First-principles data

crystal, space group, case, experiment, method, result
t-ZrO₂, -, -, band gap = 5.8 eV (tetragonal), TPSS, theoretical electronic band gap 4.25 eV
rutile HfO₂, -, -3% biaxial strain parallel to (001), unstrained HfO2 (phase not stated): smallest direct gap = 5.9 eV, DFT-LDA, theoretical minimum vertical band gap 3.969 eV
Cs₂Sn₂Cl₃Br₃, "P4mm, No. 99", -, -, DFT (PBE), E_form -1.41 eV per atom
CaAl₂ZrO₆, "I4̄2m, No. 121", -, -, DFT (PBE), calculated density 4.646 g/cm³; mean nearest-neighbour (NN) spacing 1.967 Å; lattice parameter a 5.202 Å; c-axis length 7.429 Å; mean bond length between the Ca site and its 20 nearest neighbours 2.863 Å
LuYZrTa, Pmm2, -0.75% biaxial strain in the (001) plane, -, r2SCAN meta-GGA, average DOS within approximately ±0.2 eV of the Fermi level 0.997 states/eV per atom; Fermi-surface average of v_F 2.605 10⁵ m/s; strain-induced change in total energy 1.530 meV/atom; mean in-plane stress (negative in compression) -1.115 GPa
L12-ordered Fe₃Pt, -, "+2% strain along [001], no Poisson relaxation", unstrained Fe3Pt (Pm-3m): ordered moment = 2.7 μB (for Fe), DFT (PBE), average DOS within approximately ±0.2 eV of the Fermi level 1.107 states/eV per atom; spin polarization P close to the Fermi level -48.76 %; maximum atom-resolved spin moment 2.668 μB
OsAl₂, "Immm, No. 71", -, -, r2SCAN meta-GGA, average DOS within approximately ±0.4 eV of the Fermi level 0.565 states/eV per atom; spin polarization P close to the Fermi level -13.67 %; maximum atom-resolved spin moment 0.327 μB
Co₉Ag₂Cu, "Pm, No. 6", -, -, DFT (PBEsol), lattice parameter a 6.008 Å; b lattice parameter 2.546 Å; c-axis length 9.428 Å; calculated density 9.688 g/cm³; mean nearest-neighbour (NN) spacing 2.421 Å; conventional unit cell angle β 105.8 deg